Calculated properties

Os2IrO6 (Pbcn, orthorhombic) | DFT (r2SCAN) | site magnetic moment (max.): 0.67 Bohr magnetons | μ0M: 0.00 T | unsigned degree of spin polarisation at EF: 0.00 % | ferromagnetic stabilization energy relative to the lowest competing magnetic order: -31 meV per magnetic atom
Ir2BaB2 (I4/mmm, tetragonal), face: (0 0 1) | DFT (r2SCAN) | weighted surface energy γ̄ (Wulff shape): 1.32 J/m2 | Wulff area ratio A_{hkl}/A_total for the dominant form: 29 % | flatness of the equilibrium crystal shape: 1.65 | elongation of the Wulff polyhedron: 1 | sphericity of the Wulff shape: 0.91 | formation energy ΔEf for a 5 nm crystallite: -0.412 eV per atom
Ni4YGe (P-6m2, hexagonal) | DFT (r2SCAN) | ΔEf: -0.44 eV per atom
Zn3YP3 (P6_3/mmc, hexagonal) | DFT (r2SCAN) | net magnetic moment μ: 0.00 Bohr magnetons per atom
magnesium fluoride (P2/m, monoclinic) | r2SCAN+rVV10 | mean atomic volume: 11.2 Å³ per atom [observed: MgF2 (P42/mnm): volume = 10.87 Å³/atom (diffraction)]
AgZn6Al17O32 (P-4m2) | DFT (r2SCAN) | ΔEf: -2.87 eV per atom
Sn3MnO8 (1 1 0) surface (P2/c, monoclinic) | r2SCAN+rVV10 | surface formation energy: 1.79 J/m2
Cr3Al2N6 (11-21) surface (P6_322, hexagonal) | DFT (r2SCAN) (remark: may be polar) | surface formation energy: 2.58 J/m2
FeSn2C6N6 (P-3, trigonal) | r2SCAN+rVV10 | net magnetic moment μ: 0.00 Bohr magnetons per atom
Cu2NaSbSe4 (I-42m, tetragonal) | r2SCAN+rVV10 | net magnetic moment μ: 0.00 Bohr magnetons per atom
PtNi3N (Pm-3m, cubic) | DFT (r2SCAN) | bulk modulus K: 238 GPa
Rb2Ba22Si8O39 (P4/m) | DFT (r2SCAN) | bulk modulus K: 77 GPa
cesium tungstate (Pnma, orthorhombic) | r2SCAN+rVV10 | modulus of elasticity in shear: 10 GPa | Young's modulus E: 27 GPa
Mo2Nb4K2O17 (0001) surface (P-3m1, trigonal) | DFT (r2SCAN) | surface formation energy: 0.24 J/m2
NbLi3S4 (1 1 0) surface (I4_1/amd, tetragonal) | r2SCAN+rVV10 | VBM depth below vacuum: 6.13 eV
RhCu9Al8 (P-3m1), neutral Cu vacancy | DFT (r2SCAN) | change in net magnetic moment per vacancy: 0.00 Bohr magnetons
Ta3TiCu3O11 (R-3c, rhombohedral) | r2SCAN+U | theoretical minimum direct energy gap: 1.66 eV
Sc2MgSi2O8 (P2_1/c, monoclinic) | DFT (r2SCAN) | density: 3.25 g/cm^3 | energy relative to competing phases: 29 meV atom⁻¹ | cohesive energy of the solid: 6.57 eV per atom
orthorhombic indium monosulfide (1 0 1) surface | r2SCAN+rVV10 | VBM depth below vacuum: 5.46 eV
RhCu2SiSe4 (I-42m, tetragonal) | hybrid DFT (HSE06) | theoretical minimum direct energy gap: 1.01 eV | density: 5.53 g/cm^3 | energy relative to competing phases: 174 meV atom⁻¹
Sr10As2Se7 (C2/m, monoclinic) | DFT (r2SCAN) | theoretical VBM–CBM gap: 0.67 eV
Y6Si3N10 (R-3c, rhombohedral) | DFT (r2SCAN) | net magnetic moment μ: 0.00 Bohr magnetons per atom
Sn6Hg5Cu12BPSe18S5 (P1, triclinic) | r2SCANh | density: 6.16 g/cm^3 | energy relative to competing phases: 50 meV atom⁻¹
Ir2SrAs2 (P3_221, trigonal) | r2SCAN+rVV10 | ΔEf: -0.70 eV per atom
BePt6Fe2 (Fm-3m, cubic) | DFT (r2SCAN) | net magnetic moment μ: 0.00 Bohr magnetons per atom
Ba4Ti2O9 (P4/nmm, tetragonal) | hybrid DFT (HSE06) | theoretical minimum direct energy gap: 3.41 eV
Si39C41 (P1, triclinic) | DFT (r2SCAN) | ΔEf: -0.25 eV per atom
Ca8As2S5 (Cmc2_1, orthorhombic) | DFT (r2SCAN) | mean atomic volume: 25.0 Å³ per atom
HgBe4Te5 (I-4m2) | DFT (r2SCAN) | net magnetic moment μ: 0.00 Bohr magnetons per atom
Ti2Al6Mg6SrO20 (R-3, rhombohedral) | r2SCAN+U | modulus of elasticity in shear: 98 GPa | Young's modulus E: 247 GPa
Cd4HgTe5 (R3m, rhombohedral) | hybrid DFT (HSE06) | theoretical VBM–CBM gap: 1.03 eV [observed: Cd4HgTe5 (alloy, F-43m): band gap = 1.05 eV (300 K, optical transmission)]
AlSeI (Pnma), Be on Al's site | r2SCAN+rVV10, against HSE06's band edges | acceptor ionisation energy (EA − EV): 0.82 eV | deepest defect level measured from the nearest band edge: 0.82 eV | classical capture barrier: 0.96 eV